DFT results

With HSE, we obtain for MgCdS2 in P41212 a volume of 25 Å³ per atom. With r²SCAN, we obtain for Nb5Pd4Au6 in P4_2/n, No. 86 a volume of 17 Å³ per atom. Calculations on Li3InV2O8 in C2/m, No. 12 with r²SCAN yield a volume of 11 Å³ per atom. Calculations on Ba7Ti32TeO72 in Amm2, No. 38 with r²SCAN yield a volume of 12 Å³ per atom. With r²SCAN, we obtain for Sn6SiO8 in F-43m a volume of 19 Å³ per atom. When Sn6SiO8 (P63mc) is measured, the volume is 18.77 Å³/atom (diffraction). With r²SCAN, we obtain for BaTa2O6 in Fm-3m, No. 225 a volume of 14 Å³ per atom. Calculations on Zr3N4 in I4/mmm, No. 139 with r²SCAN yield a volume of 13 Å³ per atom. When Zr3N4 (I-43d) is measured, the volume is 10.94 Å³/atom (diffraction). Calculations on CsZr2As3 in P-3m1, No. 164 with r²SCAN yield a volume of 26 Å³ per atom. Calculations on Mg29Ga2Te32 in P-42m, No. 111 with r2SCAN+rVV10 yield a volume of 33 Å³ per atom. Calculations on Sn2AsTe in R3m, No. 160 with r2SCAN+rVV10 yield a volume of 28 Å³ per atom. With r2SCANh, we obtain for Ba3Mg4Ge4 in Immm, No. 71 a volume of 26 Å³ per atom. Calculations on V2B5 in Fmmm, No. 69 (non-spin-polarized) with r²SCAN yield a volume of 8 Å³ per atom. Calculations on AcBeGe in P6_3/mmc, No. 194 with r²SCAN yield a volume of 23 Å³ per atom. Calculations on InGaF4 in Pnma with r²SCAN yield a volume of 15 Å³ per atom. With r2SCAN+rVV10, we obtain for ZnAuF7 in Imma, No. 74 a volume of 14 Å³ per atom. Calculations on LiTlCa2O4 in I4/mmm, No. 139 with r2SCAN+rVV10 yield a volume of 13 Å³ per atom.